Simulation summary

Crystal  Space group  Case  Method  Remark  Result  experimental value
C2TaV  P-6m2, No. 187  -  SevenNet-l3i5 (machine-learned potential)  -  shear modulus (Hill average) 65.38 GPa; Young's modulus (Hill average) 179.9 GPa; elastic constant C11 349.5 GPa; elastic constant C12 319.8 GPa; elastic constant C13 34.36 GPa; elastic constant C33 690.4 GPa  -
β-SeSn  -  -  LDA (VWN)  -  computed smallest direct gap 0.241 eV  SeSn (orthorhombic layered, Pnma): smallest direct gap 1.06 eV (single crystal, 300 K, spectroscopic ellipsometry)
BiClTe  P63mc, No. 186  -1% biaxial strain parallel to (0001)  revPBE+D3(BJ)  -  lowest optical phonon at the zone centre (negative if imaginary) 24.81 cm⁻¹  -
InO3Sc  P63/mmc, No. 194  -  GW (G0W0@PBE)  -  computed smallest direct gap 3.626 eV  -
rhombohedral Ba2BiO6Ta  -  -  BLYP  -  formation energy -2.7 eV/atom  -
ordered GaAs0.75Sb0.25  Amm2, No. 38  -  DFT-PBEsol  -  density 5.368 g/cm³; mean distance to the nearest neighbour 2.476 Å; lattice constant a 4.087 Å; lattice constant b 8.185 Å; lattice constant c 11.57 Å; mean distance from the As site to its 4 nearest neighbours 2.479 Å  -
AsMn2PS6  -  two-dimensional (2D) nanosheet, strained +6% along both in-plane axes  DFT-r2SCAN  -  largest spin moment on one atom 4.125 μB; energy relative to the unstrained cell 57.00 meV/atom; mean in-plane stress, positive in tension 4.076 N/m  -
BaGaMg14  Amm2, No. 38  -  PET-OMat-S (machine-learned potential)  -  volume 25 Å³/atom  -
Fe4PbSi3  R3, No. 146  constrained to the Fe4GeSi3 lattice  revPBE  -  density of states within about 0.2 eV of the Fermi level 0.879 states/eV per atom  -
Cl3La2N  Ibam, No. 72  -  HSE06@PBE  -  computed smallest direct gap 4.697 eV  -
In3NP2  P3m1, No. 156  -  DFT-PBEsol  without LO-TO splitting  highest zone-center phonon 489 cm-1  -
BaHfInSi2  Cmmm, No. 65  -  PET-OMAD-S (machine-learned potential)  -  volume 23 Å³/atom  -
MgMn6Sn6  P6/mmm, No. 191  spins antiparallel between neighbouring (0001) planes  DFT-PBEsol  -  lattice constant a 5.375 Å; lattice constant c 8.804 Å; density 8.037 g/cm³; mean distance to the nearest neighbour 2.716 Å  MgMn6Sn6 (P6/mmm): a = 5.52, c = 9.043 Å (powder XRD)
Mo3TaW3  Cm, No. 8  -0.5% biaxial strain parallel to (001)  SevenNet-0 (machine-learned potential)  -  volume 16 Å³/atom  -
CsCuLi2S2  P-6m2, No. 187  -  DFT-PBE  -  density of states within about 0.2 eV of the Fermi level 0.179 states/eV per atom  -
MoNbS3Se  P3m1, No. 156  -  rev-vdW-DF2  -  density 5.263 g/cm³; mean distance to the nearest neighbour 2.465 Å; lattice constant a 3.280 Å; lattice constant c 12.33 Å; mean distance from the Nb site to its 6 nearest neighbours 2.467 Å  -
Sn2STe  R-3m  -  DFT-PBEsol  -  volume 27 Å³/atom  -
Co2IrRh  P3m1, No. 156  -  DFT-PBE  doubtful: it includes the strain energy of another functional's geometry  formation energy 0.1 eV/atom  -
Ti4TeSe3  P-6m2  on the lattice of Ti4TeS3  DFT-r2SCAN  -  density of states within about 0.2 eV of the Fermi level 0.521 states/eV per atom  -
SrHfO3  R3m  -  SCAN  -  volume 14 Å³/atom  -
O8TiV3  Cm, No. 8  -  rSCAN  -  density of states within about 0.4 eV of the Fermi level 0.252 states/eV per atom; spin polarisation near the Fermi level 99.65 %; largest spin moment on one atom 1.226 μB  -
MgO2Sn  P4mm, No. 99  6 GPa  DFT (LDA)  -  computed smallest direct gap 1.485 eV  -
GeNi  P63/mmc, No. 194  -  DFT-PBE  -  density of states within about 0.2 eV of the Fermi level 0.513 states/eV per atom; mean Fermi velocity 6.704 10⁵ m/s; energy relative to the Pnma structure 24.06 meV/atom  -
HfNiPd2Si4  Pm, No. 6  -  DFT-PBEsol  -  density of states within about 0.2 eV of the Fermi level 0.482 states/eV per atom  -
ordered SnS0.75Se0.25  Imm2, No. 44  -2% uniaxial strain parallel to [100]  rev-vdW-DF2  -  longest distance from S to its first shell of neighbours 2.930 Å; mean transverse strain 0.602 %  -
ordered Si0.5Ge0.5  P21/m, No. 11  +2.4% biaxial strain parallel to (001)  DFT-PBEsol  -  volume 22 Å³/atom  -
ordered CdS0.5Se0.5  C2, No. 5  -  DFT-HSE06  doubtful: it includes the strain energy of another functional's geometry  energy relative to the I212121 order 0.689 meV/atom  -
AlO7ScSi2  C2, No. 5  +1.5% biaxial strain parallel to (100)  DFT-PBE  -  energy relative to the unstrained cell 3.422 meV/atom; mean in-plane stress, positive in tension 3.651 GPa  -
Al4PAs2Sb  Pmm2  +3% biaxial strain in the (001) plane  GFN1-xTB (tight binding)  -  energy relative to the unstrained cell 9.019 meV/atom; mean in-plane stress, positive in tension 2.043 GPa  -
MgAu2Al  P63/mmc  -3% uniaxial strain along [0001]  DFT-r2SCAN  -  volume 18 Å³/atom  -
CGe2Si2Ta  P3m1, No. 156  3 GPa  DFT-PBEsol  doubtful: the cells may differ in a second way, such as a distortion that only some of them made, so their differences needn't come from the stated change  volume 15 Å³/atom  -
C4PbSi4Sn  P3m1, No. 156  -  DFT-PBE  -  density 5.342 g/cm³; mean distance to the nearest neighbour 2.014 Å; lattice constant a 3.211 Å; lattice constant c 16.93 Å; mean distance from the Pb site to its 4 nearest neighbours 3.113 Å  -